PET-OMAD-S (machine-learned potential) run on KInSe2 (I4/mcm) finished: V/N = 27.6 A^3/atom; vs lab value: KInSe2 (C2/c): volume 31.17 Å³/atom (diffraction)
DFT (PBEsol) run on VZr2CN2 (P3m1) finished: D_calc = 6.947 g/cm³, average nearest-neighbor distance = 2.186 Å, unit-cell edge length a = 3.161 Å, c lattice constant = 7.552 Å, ⟨d⟩ from the V site to its 6 NNs = 2.143 Å
DFT (PBEsol) run on body-centered cubic Rb finished: average DOS within approximately ±0.2 eV of the Fermi level = 0.892 states/eV per atom, mean Fermi velocity ⟨vF⟩ = 7.307 10⁵ m/s, direction-averaged Drude plasma frequency = 3.796 eV, orientation-averaged ρλ product = 24.94 10⁻¹⁶ Ω m²; vs lab value: plasma energy 3.65 eV (from optical plasma edge, core polarisation neglected)
MACE-MPA-0 (machine-learned potential) run on HfTaZr2N4 (No. 187) finished: E_form = -1.58 eV/atom
r2SCAN meta-GGA run on AlAgTi2 (No. 156) finished: D_calc = 5.702 g/cm³, average nearest-neighbor distance = 2.776 Å, unit-cell edge length a = 2.918 Å, c lattice constant = 9.109 Å, ⟨d⟩ from the Ag site to its 12 NNs = 2.888 Å
PET-OMat-S (machine-learned potential) run on MoWB (No. 156) finished: E_form = -0.17 eV/atom
DFT (PBEsol) run on Al2Ta (No. 139) finished: lowest q = 0 optical phonon frequency ν_opt (minus sign if imaginary) = 160.6 cm⁻¹
DFT (PBEsol) run on LiHf2 (No. 139) finished: elastic constant C13 = 40.62 GPa, elastic constant C33 = 36.48 GPa, elastic constant C44 = 44.15 GPa, direction-averaged Drude plasma frequency = 3.817 eV, intraband plasma energy for polarisation parallel to the basal plane = 3.902 eV, free-carrier plasma energy in the c direction = 3.641 eV
DFT-LDA run on rock-salt HfN (Fm-3m) finished: average DOS within approximately ±0.2 eV of the Fermi level = 0.295 states/eV per atom, mean Fermi velocity ⟨vF⟩ = 11.16 10⁵ m/s, polycrystalline shear modulus in the Voigt-Reuss-Hill approximation = 177.5 GPa, E_Hill = 447.0 GPa, elastic constant C11 = 692.9 GPa, elastic constant C12 = 117.7 GPa; vs lab value: shear modulus 174 GPa (rock salt), Young's modulus 420 GPa (ceramic, 298 K, 5% porosity), C11 679 GPa (rock salt), C12 119 GPa (rock salt)
rev-vdW-DF2 run on MgSiN2 (R-3m) (remark: doubtful: it includes the strain energy of another functional's geometry) finished: E_form = -1.03 eV/atom
DFT (PBEsol) run on half-Heusler NiMgSb (No. 216) finished: average DOS within approximately ±0.2 eV of the Fermi level = 0.472 states/eV per atom, mean Fermi velocity ⟨vF⟩ = 6.857 10⁵ m/s, polycrystalline shear modulus in the Voigt-Reuss-Hill approximation = 49.34 GPa, E_Hill = 125.9 GPa, elastic constant C11 = 160.3 GPa, elastic constant C12 = 59.95 GPa
r2SCAN meta-GGA run on cubic Laves phase Pd2Ca finished: average DOS within approximately ±0.2 eV of the Fermi level = 0.484 states/eV per atom